HfPt<sub>4</sub>S<sub>4</sub>Se<sub>6</sub> (No. 12), nanosheet, number of layers: 2
functional: HSE06+D3(BJ)
ionization potential: 5.9 eV

Zr4BTe4 (C2/m)
functional: GGA-PBEsol
shortest distance between two atoms: 2.353 Å

Ru<sub>4</sub>CoNi<sub>2</sub> (No. 42)
functional: r²SCAN
volume: 12 Å³ per atom

Pt<sub>3</sub>Cu<sub>2</sub> (No. 164)
functional: GGA-PBEsol
volume: 14 Å³ per atom

Ti8CN4 (R-3m), neutral Ti vacancy (3-fold site), 26-atom cell
functional: HSE
density of states within about 0.4 eV of the Fermi level: 0.327 states/eV per atom

SrAg2GaSi (I4mm), (100) surface, 6.7 Å film
functional: GGA-PBEsol
surface energy: 1.0 J/m²

Pu<sub>2</sub>RuOsB<sub>8</sub> (No. 38)
functional: DFT-LDA
remark: not the ground state
net moment: 0.7 μB per atom

CdI2 (P-3m1)
functional: DD-RSH-CAM
calculated widest gap near the Fermi level: 3.855 eV
calculated gap between filled and empty levels: 3.855 eV
measured: CdI2 (4-layer polytype, P-3m1): band gap = 2.93 eV (film, 250 nm, 295 K, optical absorption)

Ba<sub>3</sub>O<sub>2</sub> (No. 109), (110) slab, 8.2 Å thick
functional: GGA-PBEsol
density of states within about 0.2 eV of the Fermi level: 0.582 states/eV per atom

MgCuS2 (P3m1), (11-20) surface, 7.6 Å film
functional: GGA-PBEsol
work function: 5.6 eV

MgAgInSeS<sub>2</sub> (No. 8)
functional: r²SCAN
shear modulus (Hill average): 15.72 GPa
Young's modulus (Hill average): 43.10 GPa
energy of mixing from MgAgInSe3 and MgAgInS3 in the Cm structure: 11.4 meV/atom
Poisson's ratio (Hill average): 0.370
longitudinal speed of sound in a polycrystal: 4.212 km/s
transverse speed of sound in a polycrystal: 1.910 km/s

NiAs-type NbS, (10-10) slab, 14.1 Å thick
functional: r²SCAN
density of states within about 0.2 eV of the Fermi level: 0.615 states/eV per atom